| Formula | Symmetry | System | Theory | Volume [Å³ per atom] | expt. |
|---|---|---|---|---|---|
| SnHgSr | No. 186 | under uniaxial strain of -1% in the [0001] direction | DFT (r2SCAN) | 29.1 | - |
| NaS | C2/m | - | vdW-DF-cx | 21.5 | NaS (R-3m): volume 26.23 Å³/atom (diffraction) |